Simulation summary

## InNaCs2H6 in Fm-3m, #225, at 1.5 GPa
r2SCAN+D3(BJ)-ATM results
softest optical mode frequency at q = 0 (negative if unstable): 83.10 1/cm
mean electronic dielectric constant ε_∞: 3.742
orientationally averaged refractive index in the long-wavelength limit: 1.935
double refraction (n_e − n_o): 0.000

## YHfB4 in P6/mmm, 1 + 1 superlattice
PET-OMAD-S (machine-learned potential) results
elastic tensor component C44: 179.5 GPa
ν_VRH: 0.159
longitudinal wave velocity of the polycrystalline aggregate: 7.226 km s⁻¹
transverse acoustic velocity v_T in polycrystalline form: 4.603 km s⁻¹
elastic Debye temperature θ_D: 683.5 K

## Al2ScSi in I4/mmm, #139
PBEsol results
crystallographic density D_x: 3.213 g/cm^3
mean nearest-neighbor separation: 2.706 angstrom
lattice constant a: 3.827 angstrom
unit-cell parameter c: 8.964 angstrom
average distance from the Sc site to its 12 nearest neighbors: 2.866 angstrom

## MnAl2 in P4/mmm
r²SCAN results
softest optical mode frequency at q = 0 (negative if unstable): 213.2 1/cm

## Pb2ScNaO6 in R3, #146, +1% biaxial strain in the (10-10) plane, other dimensions held
r²SCAN results
mean nearest-neighbor separation: 2.143 angstrom
smallest first-neighbour distance of lead: 2.132 angstrom
maximum distance from Pb to its first-shell neighbors: 2.296 angstrom

## ordered Sn0.25Ge0.75S2 in P-4, #81
MVS results
remark: doubtful
hole effective mass m_h* harmonically averaged over directions: 0.697 m_e

## In2Zr4BO in P-3m1, #164
r²SCAN results
formation energy from the elements: -1.01 eV/atom

## Pt5PdHf2 in I4/mmm, #139
PET-OMAD-S (machine-learned potential) results
average volume per atom: 15.7 Å³/atom

## chalcopyrite MgGeP2, -2% biaxial strain in the (100) plane
HSE06 results
calculated energy band gap: 1.96 eV
experiment: unstrained MgGeP2 (sphalerite, F-43m): band gap = 2.0 eV

## PbB2ZrSO5 in P1, #1
TASK results
remark: doubtful
hole effective mass m_h* harmonically averaged over directions: 1.379 m_e

## CsRb3TeSe in I212121
SevenNet-0 (machine-learned potential) results
transverse acoustic velocity v_T in polycrystalline form: 1.196 km s⁻¹
elastic Debye temperature θ_D: 107.9 K

## CdAs2 in I4122, -4.5% biaxial strain in the (110) plane, other dimensions held
DD-r2SCANH results
calculated energy band gap: 1.28 eV
experiment: unstrained CdAs2 (I4122): band gap = 1.0 eV (298 K)

## Ga2GeTe in I-42d, #122, +3% biaxial strain in the (001) plane
PBEsol results
average volume per atom: 27.1 Å³/atom

## CdAlB4 in P6/mmm
HSE06 results
remark: doubtful: it includes the strain energy of another functional's geometry
formation energy from the elements: 0.19 eV/atom

## In2Ir2B in Immm, #71
PBEsol results
average volume per atom: 15.7 Å³/atom

## ZnRuZrSc in F-43m, #216
revTPSS results
formation energy from the elements: -0.42 eV/atom

## Pt2TiS3Se3 in Cm, #8, on the lattice of HfPt2S3Se3
r2SCAN+D3(BJ) results
mean nearest-neighbor separation: 2.425 angstrom
average distance from the Ti site to its 6 nearest neighbors: 2.530 angstrom

## chalcostibite CuSbS2, +0.5% uniaxial strain along [001]
DD-RSH-CAM results
calculated lowest direct bandgap: 1.714 eV
experiment: unstrained CuSbS2 (orthorhombic chalcostibite, Pnma): smallest direct gap = 1.41 eV (powder, UV-VIS-NIR diffuse reflectance)

## Y2LuLaO6 in Pm, #6, -1% uniaxial strain along [100]
r2SCAN+rVV10+SOC results
calculated lowest direct bandgap: 4.411 eV

## Cu2PdFe in P4mm, #99, +1% uniaxial strain along [100]
EAM (force field) results
remark: without LO-TO splitting
maximum zone-center phonon frequency (no LO-TO splitting): 261 1/cm

## ordered In0.5Ga0.5S0.75Se0.25 in Cm, #8, +1% biaxial strain in the (100) plane
r2SCAN+D3(BJ) results
strain energy: 1.659 meV atom⁻¹
average in-plane stress (tensile positive): 1.058 GPa

## ordered Li2ZrSe1.5S1.5 in Cm, #8
PET-OMat-S+D3(BJ) (machine-learned potential) results
remark: without LO-TO splitting
maximum zone-center phonon frequency (no LO-TO splitting): 467 1/cm

## ZrOSe in P4/nmm, #129
PET-OMAD-S (machine-learned potential) results
remark: without LO-TO splitting
maximum zone-center phonon frequency (no LO-TO splitting): 529 1/cm

## ordered Mg0.5Zn0.5Se in P3m1, #156, at 1.5 GPa
HSE06 results
calculated lowest direct bandgap: 2.859 eV